DFT results

PBE gives epsilon-FeSi (P213) (at 16 GPa) (remark: without LO-TO splitting) a highest Γ-point phonon frequency of 511 cm-1. Measurements on FeSi (cubic B20, P213) at ambient pressure find a highest zone-centre phonon of 454 cm⁻¹ (single crystal, 4 K, far-infrared reflectivity).
LDA gives NiAs-type NiTe ((0001) plane strained biaxially by -0.5%) a cell volume per atom of 17.5 Å3/atom. Experiment gives unstrained NiTe (P63/mmc) a volume of 18.15 Å³/atom (diffraction).
WC gives In2GaAlO6 (R3) (remark: doubtful: it includes the strain energy of another functional's geometry) a ΔEf of -2.03 eV atom⁻¹.
r2SCAN predicts that LiPdIn2 (Fm-3m) has a computed bandgap of 0.00 eV.
PBE gives scheelite-type KRuO4 a cell volume per atom of 17.9 Å3/atom. When KRuO4 (I41/a) is measured, the volume is 17.03 Å³/atom (diffraction).
LAK gives CoNiAl (F-43m) a net spin moment of 0.73 μB per atom.
PBE predicts that ZrNbN2 (P-6m2) (remark: doubtful: it includes the strain energy of another functional's geometry) has a ΔEf of -1.42 eV atom⁻¹.
PBEsol predicts that HfSi2Ge3 (I-4m2) has a cell volume per atom of 23.4 Å3/atom.
r2SCAN gives Pt4Au3Ag2Sn3 (P-3m1) (at 9 GPa) a cell volume per atom of 16.9 Å3/atom.
LDA gives AgAuS (Cmcm) a cell volume per atom of 18.9 Å3/atom.
r2SCAN predicts that vacancy-ordered double perovskite Cs2TeCl6 (Fm-3m) has a min. optical phonon freq. at Γ (imag. as negative) of 46.51 cm-1, an average ε∞ of 3.121, an isotropically averaged refractive index n(λ → ∞) of 1.766 and a signed birefringence (nε − nω) of 0.000.
PBE predicts that InAlN2 (P3m1) (under uniaxial strain of +1% in the [0001] direction) has a min. optical phonon freq. at Γ (imag. as negative) of 143.3 cm-1.
PBEsol predicts that rock-salt LuBi (Fm-3m) (+1.6% uniaxial strain along [111]) (remark: without LO-TO splitting) has a highest Γ-point phonon frequency of 121 cm-1.
PET-OMat-S (machine-learned potential) gives FeLi3 (Pm-3m) a ΔEf of 0.39 eV atom⁻¹.
PET-OMAD-S (machine-learned potential) gives TiHfCN (P4/mmm) ((001) plane strained biaxially by +1%) a strain-induced change in total energy of 4.206 meV atom⁻¹ and an average of the two in-plane principal stresses (tension taken as positive) of 6.068 GPa.
r2SCAN predicts that LaLuY2O6 (Pm) (under uniaxial strain of -2% in the [010] direction) has a maximum distance from O to its first-shell neighbors of 3.077 Å and a mean strain normal to the load axis of 1.001 %.
PBE gives smithsonite (ZnCO3) (R-3c) ((10-10) plane strained biaxially by -2%) a computed min. direct gap of 4.598 eV.
PBE+D3(BJ) gives MoW3S6Se2 (Cm) (+1.6% [001] uniaxial strain, lateral dimensions fixed) (remark: doubtful) a conduction-band effective mass of 0.55 m_e.
HSEsol predicts that MoS2 (P21/m) has a computed bandgap of 0.00 eV.
r2SCAN gives CrFeCoNi (Pmm2) (remark: doubtful) a mean density of states in a window of roughly ±0.2 eV centred on EF of 0.776 states/eV per atom, an average Fermi velocity of 3.070 10⁵ m/s, a DOS spin polarization near EF of -24.70 % and a largest local spin magnetic moment μ_spin of 2.730 μ_B.
PBEsol gives Ba3SrNb2O9 (P63/mmc) (+1.5% [1-100] uniaxial strain, lateral dimensions fixed) a hole conductivity effective mass (directional harmonic mean) of 2.323 m_e, a strain-induced change in total energy of 1.531 meV atom⁻¹ and a uniaxial stress σ (positive in tension) of 2.261 GPa.
PBE predicts that Ba2Si3Ge (C2) has a mean density of states in a window of roughly ±0.4 eV centred on EF of 0.339 states/eV per atom.
RPBE predicts that Na2MnCl4 (Pbam) (alternating spin-up and spin-down (010) planes) has a net spin moment of 0.00 μB per atom.
LDA predicts that PbGa2O4 (Cc) ((001) plane strained biaxially by +0.75%) (remark: doubtful) has a hole conductivity effective mass (directional harmonic mean) of 2.267 m_e.